Q: What does GGA-PBEsol give for PtSiZr (Pnma, no. 62) ((001) plane strained biaxially by -1.5%)?
A: The lattice constant a is 6.484 Å, the lattice constant b is 3.827 Å, the lattice constant c is 7.618 Å, the density is 11.05 g/cm³, the mean distance to the nearest neighbour is 2.546 Å and the shortest distance from Pt to its first shell of neighbours is 2.461 Å.
When PtSiZr (Pnma) is measured, a = 6.597, b = 3.902, c = 7.54 Å (powder XRD, on the paper's own axes).

Q: What does rev-vdW-DF2 give for CrTe$_{4}$W (P$\bar{6}$m2, no. 187) ((0001) plane strained biaxially by -2.4%)?
A: The lattice constant a is 3.494 Å.

Q: What does r²SCAN give for Sr2TiSnO6 (Fm-3m)?
A: The lattice constant a is 7.982 Å, the density is 5.719 g/cm³ and the mean distance to the nearest neighbour is 2.134 Å.

Q: What does GGA-PBE give for MgSSeZn (P3m1, no. 156)?
A: The lattice constant a is 4.033 Å, the lattice constant c is 6.640 Å, the density is 3.563 g/cm³, the mean distance to the nearest neighbour is 2.454 Å, the shortest distance from S to its first shell of neighbours is 2.434 Å and the longest distance from S to its first shell of neighbours is 2.469 Å.

Task: estimate the GGA-PBEsol result for Ba2CaAs2 (Cmc21) (+2.4% biaxial strain in the (001) plane).
Answer: lattice constant a 4.824 Å, lattice constant b 18.25 Å, lattice constant c 8.028 Å, density 4.366 g/cm³, mean distance to the nearest neighbour 3.048 Å and shortest distance from Ca to its first shell of neighbours 2.895 Å

Q: What does r²SCAN give for Ba3Sn2 (P43212) (-1.5% uniaxial strain along [001])?
A: The lattice constant a is 6.695 Å, the lattice constant c is 17.79 Å, the density is 5.411 g/cm³, the mean distance to the nearest neighbour is 3.335 Å, the shortest distance from Sn to its first shell of neighbours is 2.970 Å and the longest distance from Sn to its first shell of neighbours is 2.970 Å.

Task: estimate the GGA-PBE result for Al$_{2}$B$_{3}$N$_{5}$ (Cm, no. 8) ((001) plane strained biaxially by -3%).
Answer: lattice constant a 5.607 Å, lattice constant b 2.591 Å, lattice constant c 11.70 Å, density 3.057 g/cm³, mean distance to the nearest neighbour 1.545 Å and shortest distance from N to its first shell of neighbours 1.463 Å

Q: What does GGA-PBEsol give for monoclinic dicopper tin trisulfide ((100) plane strained biaxially by +0.8%)?
A: The lattice constant a is 6.567 Å, the lattice constant b is 11.51 Å, the lattice constant c is 6.673 Å, the density is 4.792 g/cm³, the mean distance to the nearest neighbour is 2.303 Å and the shortest distance from Sn to its first shell of neighbours is 2.420 Å.
Experiment gives Cu2SnS3 (Cc) a = 6.653, b = 11.537, c = 6.665 Å (single crystal, single-crystal X-ray diffraction, on the paper's own axes). Experiment gives unstrained Cu2SnS3 (monoclinic, Cc) a density of 4.708 g/cm³ (X-ray density).